We ran AM05 on neutral antisite silicon on the germanium sublattice (Si_Ge) (next to 1 Ge, 4 Si and 5 W) in WGeSi in Fmm2 (27-atom cell) and found that its near-Fermi-level density of states (DOS, window half-width ≈ 0.4 eV) is 0.201 states/eV per atom.

When substitutional fluorine on the oxygen site (F_O) (next to 1 Al) in In2ScAlO6 in P-6m2 (1 in 18) is calculated with DFT-LDA, the theoretical widest DOS gap near the Fermi level E_F is 1.939 eV and the theoretical gap between the highest occupied and lowest unoccupied levels is 0.000 eV.

When P substituting for O (site 3 of 3) in TiSi2O6 in C2 (16.7% P) is calculated with GGA-PBE, the M_tot per cell is 1 Bohr magnetons and the highest spin moment of any atom is 0.355 Bohr magnetons.

When LaNiBN in P4/nmm is calculated with GGA-PBE, the volume is 13 Å³ per atom. Experimentally, it has a volume of 13.29 Å³/atom (diffraction).

We ran GGA-PBEsol on GeSnO4 in Pmmm and found that its K_0 is 204 GPa.

We ran GGA-PBEsol on SnGe3F8 in C2 and found that its m_e* is 0.86 m0.

We ran DFT-LDA on Zn2SiGeP4 in I-4 and found that its density is 3.938 g/cm3, its average nearest-neighbor distance is 2.273 Å, its length of lattice vector a is 5.341 Å, its c-axis length is 10.51 Å, its avg. distance from Ge to its 4 NNs is 2.319 Å and its avg. distance from Si to its 4 NNs is 2.246 Å.

We ran PET-OMAD-S (machine-learned potential) on TaSe2 in P63/mmc (remark: doubtful: it includes the strain energy of another functional's geometry) and found that its ΔE_f is -0.8 eV/atom.

When Sn2GeSiO8 in Imm2 is calculated with GGA-PBEsol, the hole eff. mass (directional harmonic avg.) is 1.350 m0, the modulus of rigidity (Hill average) is 97.57 GPa and the VRH Young's modulus is 253.2 GPa.

We ran GGA-PBEsol on substitutional phosphorus on the selenium site (P_Se) in stannite Cu2ZnSnSe4 (1 in 16) and found that its theoretical gap between the highest occupied and lowest unoccupied levels is 0.000 eV.

When the (11-20) surface of MgCdTe2 in R3m (7.0 Å film) is calculated with GGA-PBE, the IP is 5.5 eV.

We ran DFT-LDA on the B1 HfN (001) surface (9.0 Å film) (remark: doubtful: it includes the strain energy of another functional's geometry) and found that its surface energy per unit area is 2.0 J m⁻².

We ran GGA-PBE on a sheet of Janus PtSSe in P3m1 (3 layers) (remark: doubtful) and found that its near-Fermi-level density of states (DOS, window half-width ≈ 0.2 eV) is 0.134 states/eV per atom.

When In2GaAl2Sb5 in Cm is calculated with PET-OMat-S+D3(BJ) (machine-learned potential), the modulus of rigidity (Hill average) is 22.80 GPa, the VRH Young's modulus is 58.90 GPa, the Poisson's ratio (Hill) is 0.291 and the hardness (Vickers, empirical estimate) is 3.443 GPa.

When substitutional vanadium on the molybdenum site in a sheet of MoSe2 (25% V) is calculated with r²SCAN, the electron affinity is 5.5 eV.

When substitutional carbon on the nitrogen site (C_N) (site 3 of 8) in Ge2Sn3SiN8 in Pm (12.5% C) is calculated with GGA-PBE, the theoretical gap between the highest occupied and lowest unoccupied levels is 0.121 eV.

We ran GGA-PBEsol on the AgCuS (100) surface in Cmcm (7.8 Å film) and found that its IP is 5.5 eV.

When a sheet of SnPtS4 in C2/m (1 layer) is calculated with HSE06@PBE, the theoretical band gap E_g is 2.1 eV.

We ran SCAN on a neutral Te vacancy in Hf2S2SeTe in Pm (24-atom cell) and found that its near-Fermi-level density of states (DOS, window half-width ≈ 0.4 eV) is 0.354 states/eV per atom.

We ran revPBE on the Cs2AgCuO2 (010) surface in C2/m (5.9 Å film) (remark: doubtful: it includes the strain energy of another functional's geometry) and found that its surface energy per unit area is 0.2 J m⁻².

When the GaAlNAs (11-20) surface in R3m (5.4 Å film) is calculated with r2SCAN+rVV10, the IP is 5.3 eV.

When CsKCd2Cl6 in Fm-3m is calculated with MACE-MPA-0 (machine-learned potential), the Debye characteristic temperature from elastic data is 199.7 K.

We ran GGA-PBEsol on TiGeSi2N4O2 in P1 and found that its m_e* is 1.93 m0.

When InAuSn8 in C222 is calculated with GGA-PBE, the ΔE_f is 0.0 eV/atom.

We ran GGA-PBEsol on Y2ScAlN4 in R3m and found that its ΔE_f is -1.7 eV/atom.

We ran PET-OMAD-S (machine-learned potential) on Ti2AuCu in P4mm and found that its K_0 is 141 GPa.

When the Sn2GeSi (11-20) surface in R3m (8.6 Å film, hydrogen-capped) is calculated with HSEsol, the theoretical band gap E_g is 1.5 eV.

When a neutral magnesium vacancy defect (Vac_Mg) (site 1 of 2) in Mg4GeSiO8 in P3m1 (28-atom cell) is calculated with GGA-PBE, the M_tot per cell is 2 Bohr magnetons and the highest spin moment of any atom is 0.418 Bohr magnetons.

We ran GGA-PBEsol on the chalcopyrite CuInSe2 (110) surface (8.3 Å film) and found that its theoretical band gap E_g is 0.6 eV. In the lab, bulk CuInSe2 (chalcopyrite, I-42d) shows a band gap of 1.04 eV (300 K).

We ran HSE06+D3(BJ) on SrSe in I4/mmm (under +3% of biaxial strain in the (001) plane) and found that its theoretical widest DOS gap near the Fermi level E_F is 3.087 eV and its theoretical gap between the highest occupied and lowest unoccupied levels is 3.087 eV. When unstrained SrSe (NaCl type, Fm-3m) is measured, the band gap is 3.81 eV (single crystal, 2 K, indirect, X conduction band to Gamma valence band).

When a neutral Si vacancy (next to 2 Hf, 9 Si and 3 Ti) in HfZrTi2Si8 in C222 (36-atom cell) is calculated with AM05, the near-Fermi-level density of states (DOS, window half-width ≈ 0.4 eV) is 0.418 states/eV per atom.

We ran GGA-PBEsol on Pb substituting for Al in zinc-blende AlP in F-43m (1 in 16) and found that its highest spin moment of any atom is 0.102 Bohr magnetons.